Calculated properties

Experiment gives GeSe0.5S0.5 (alloy, Pnma) a band gap of 1.28 eV (optical absorption). At the HSE06 hybrid DFT level, ordered GeSe0.5S0.5 in P21/m, #11 shows a calculated bandgap energy of 0.82 eV.
According to r2SCAN+rVV10, BNO4 in P21, #4 has a calculated bandgap energy of 4.26 eV.
At the HSE06 hybrid DFT level, chalcopyrite CuFeSe2 shows a calculated bandgap energy of 1.40 eV.
According to r2SCAN meta-GGA, HfFeCu2 in P-4m2, #115 has a calculated bandgap energy of 0.00 eV.
At the r2SCAN+U level, CsMo2Br6Cl in I41/amd, #141 shows a calculated bandgap energy of 2.36 eV.
According to r2SCAN+rVV10, Ca5CAs2 in P21/c, #14 has a calculated bandgap energy of 0.46 eV.
At the HSE06 hybrid DFT level, LaMoO3 in Pnma shows a calculated bandgap energy of 2.59 eV.
In experiments on ZnO (phase not stated), the band gap is 3.37 eV (direct, bulk, approximate). According to HSE06 hybrid DFT, ZnO in P63/mmc, #194 has a calculated bandgap energy of 1.67 eV.
At the HSE06 hybrid DFT level, AcS2 in P4/mbm shows a calculated bandgap energy of 1.47 eV.
According to HSE06 hybrid DFT, RuSbO4 in I41md, #109 has a calculated bandgap energy of 1.38 eV.
According to HSE06 hybrid DFT, Y5AsP3 in Cmcm has a calculated bandgap energy of 0.00 eV.
According to HSE06 hybrid DFT, CaSmNiFeO6 in Pc, #7 (remark: 4f levels left out) has a calculated bandgap energy of 1.11 eV.
According to DD-r2SCANH with spin-orbit coupling, CsCuGeS4 in P42/mnm, #136 has a calculated bandgap energy of 2.66 eV.
According to HSE06+D3, N3Cl in Pbcm, #57 has a calculated bandgap energy of 3.84 eV.
Experimentally, PbCrO4 (P21/c) has a band gap of 2.3 eV. According to HSE06 hybrid DFT, PbCrO4 in I41/amd, #141 has a calculated bandgap energy of 2.68 eV.
At the HSE06 hybrid DFT level, Cs9MgAs8Cl7 in P-42m shows a calculated bandgap energy of 1.84 eV.